Calculated properties

When NaInSi2O6 [C2/c] is calculated with the RPA on the volume (on PBEsol's orbitals), the RPA atomic volume is 11.64 Å3/atom. When NaInSi2O6 (C2/c) is measured, the volume is 11.59 Å³/atom (diffraction).
We ran the RPA on the volume (on PBEsol's orbitals) on Cs₄SnTe₂Se [Cm, no. 8] and found that its RPA atomic volume is 49.34 Å3/atom.
We ran the RPA on the volume (on PBEsol's orbitals) on CsLiZnO₂ [I-4m2, no. 119] and found that its RPA atomic volume is 15.24 Å3/atom.
When Y₄N₂SeS₂ [C2/m, no. 12] is calculated with the RPA on the volume (on PBEsol's orbitals), the RPA atomic volume is 21.62 Å3/atom.
We ran the RPA on the volume (on PBEsol's orbitals) on Rb₂GeS₃ [C2/m, no. 12] and found that its RPA atomic volume is 30.07 Å3/atom. Experimentally, it has a volume of 30.40 Å³/atom (296 K, diffraction).
We ran the RPA on the volume (on PBEsol's orbitals) on Na₇LiGe₂O₈ [P1, no. 1] and found that its RPA atomic volume is 12.96 Å3/atom.
When Na₃PO₄ [I-42d, no. 122] is calculated with the RPA on the volume (on PBEsol's orbitals), the RPA atomic volume is 11.84 Å3/atom.
When K₄I₃Br [Pm-3m, no. 221] is calculated with the RPA on the volume (on PBEsol's orbitals), the RPA atomic volume is 41.59 Å3/atom.
We ran the RPA on the volume (on PBEsol's orbitals) on Rb₃TlF₆ [I4/mmm, no. 139] and found that its RPA atomic volume is 22.82 Å3/atom. Measurements on Rb3TlF6 (I4/mmm) find a volume of 20.11 Å³/atom (diffraction).
We ran the RPA on the volume (on PBEsol's orbitals) on SrBe2N2 [I4/mcm] and found that its RPA atomic volume is 11.84 Å3/atom. In the lab, it shows a volume of 11.93 Å³/atom (diffraction).
We ran the RPA on the volume (on PBEsol's orbitals) on Mg₃PoSe₂ [Cmc2₁, no. 36] and found that its RPA atomic volume is 28.95 Å3/atom.
We ran the RPA on the volume (on PBEsol's orbitals) on Ba₄ZrSnO₈ [Cmmm, no. 65] and found that its RPA atomic volume is 16.60 Å3/atom.
We ran the RPA on the volume (on PBEsol's orbitals) on K2NiF4-type K₂MgF₄ and found that its RPA atomic volume is 14.77 Å3/atom.
When SrCaNCl [R-3m] is calculated with the RPA on the volume (on PBEsol's orbitals), the RPA atomic volume is 20.88 Å3/atom.
We ran the RPA on the volume (on PBEsol's orbitals) on Li₂BeGeO₄ [Pc, no. 7] and found that its RPA atomic volume is 9.35 Å3/atom.
When HgZn₄S₅ [I-4, no. 82] is calculated with the RPA on the volume (on PBEsol's orbitals), the RPA atomic volume is 20.71 Å3/atom.
When CsScTe₂ [R-3m, no. 166] is calculated with the RPA on the volume (on PBEsol's orbitals), the RPA atomic volume is 35.39 Å3/atom.
We ran the RPA on the volume (on PBEsol's orbitals) on CsAgCl₂ [P4/nmm, no. 129] and found that its RPA atomic volume is 30.88 Å3/atom. Experimentally, CsAgCl2 (Cmcm) has a volume of 29.84 Å³/atom (diffraction).
When CuBeInS3 [Cc] is calculated with the RPA on the volume (on PBEsol's orbitals), the RPA atomic volume is 18.49 Å3/atom.
We ran the RPA on the volume (on PBEsol's orbitals) on LiNbN₂ [R-3m, no. 166] and found that its RPA atomic volume is 10.35 Å3/atom.
We ran the RPA on the volume (on PBEsol's orbitals) on Na₅NpO₆ [C2/m, no. 12] and found that its RPA atomic volume is 12.90 Å3/atom. Experiment gives Na5NpO6 (C2/m) a volume of 13.07 Å³/atom (298 K, diffraction).
When BaSrAt₄ [Pm, no. 6] is calculated with the RPA on the volume (on PBEsol's orbitals), the RPA atomic volume is 47.55 Å3/atom.
We ran the RPA on the volume (on PBEsol's orbitals) on argyrodite Li₆O(PO₄)Cl and found that its RPA atomic volume is 10.67 Å3/atom.
When chalcopyrite CuAlS₂ [I-42d, no. 122] is calculated with the RPA on the volume (on PBEsol's orbitals), the RPA atomic volume is 18.56 Å3/atom. As measured, CuAlS2 (I-42d) has a volume of 18.57 Å³/atom (diffraction).
When CaLu₂O₄ [R-3m, no. 166] is calculated with the RPA on the volume (on PBEsol's orbitals), the RPA atomic volume is 13.44 Å3/atom. Experiment gives CaLu2O4 (Pnma) a volume of 13.29 Å³/atom (diffraction).
We ran the RPA on the volume (on PBEsol's orbitals) on Na2ZnAl2O5 [C2/m] and found that its RPA atomic volume is 9.61 Å3/atom.
When LiAlC [Pnma, no. 62] is calculated with the RPA on the volume (on PBEsol's orbitals), the RPA atomic volume is 10.14 Å3/atom.
When NaF [P6₃/mmc, no. 194] is calculated with the RPA on the volume (on PBEsol's orbitals), the RPA atomic volume is 12.38 Å3/atom. Experiment gives NaF (Fm-3m) a volume of 12.49 Å³/atom (341 K, diffraction).
When NaScTi2O6 [Pmc21] is calculated with the RPA on the volume (on PBEsol's orbitals), the RPA atomic volume is 10.47 Å3/atom.